Ga2BaSeSTe2 (space group Ama2) was studied in GGA-PBEsol, where its mean atomic volume equals 31 Å³ per atom.
Within r2SCAN+D3(BJ)-ATM, Ba2N2Te (space group C2/m) is found to have a mean atomic volume of 28 Å³ per atom.
CdCu2GeS2Se2 (space group Fmm2) ((001) biaxial strain, ε = -2.4%) was studied in r²SCAN, where its energy relative to the unstrained structure equals 6.484 meV per atom and its mean in-plane stress σ∥ (positive = tensile) equals -2.065 GPa.
CuPt-type AlInP2 ((0001) biaxial strain, ε = -3%) was studied in SCAN+rVV10, where its energy relative to the unstrained structure equals 23.27 meV per atom and its mean in-plane stress σ∥ (positive = tensile) equals -5.554 GPa.
Within HSE, Ga4CdP4Se (space group R3m) is found to have a theoretical band gap of 2.2 eV.
scheelite-type LuVO4 (space group I41/a) (+4.5% shear strain between [100] and [001]) was studied in TASK, where its theoretical band gap equals 3.3 eV. Measurements on unstrained LuVO4 (I41/amd) find a band gap of 3.87 eV (luminescence excitation spectra).
Within r2SCAN-L, Cd2Cu (space group P4/mmm) is found to have a DOS within ~0.2 eV of EF of 0.231 states/eV per atom.
Within LDA, BaCu2Al (space group R-3m) (+0.75% uniaxial strain along [0001]) (remark: without LO-TO splitting) is found to have a highest phonon wavenumber at q = 0 (without LO–TO splitting) of 338 1/cm.
Within GGA-PBEsol, Bi2Ba2O5 (space group P21/c) is found to have a minimum optical phonon frequency ω_min at the Γ point (imaginary modes negative) of 41.14 1/cm.
rhombohedral perovskite CuLaO3 was studied in r2SCAN+D3(BJ), where its mean atomic volume equals 11 Å³ per atom. In experiments on it, the volume is 11.54 Å³/atom (diffraction).
Al3NiPtRh (space group P3m1) ((0001) biaxial strain, ε = -1.5%) was studied in HISS, where its theoretical band gap equals 0.0 eV.
Al2Ga2AsSb3 (space group P3m1) ((11-20) biaxial strain, ε = -1%) was studied in HSE, where its energy relative to the unstrained structure equals 2.173 meV per atom and its mean in-plane stress σ∥ (positive = tensile) equals -1.268 GPa.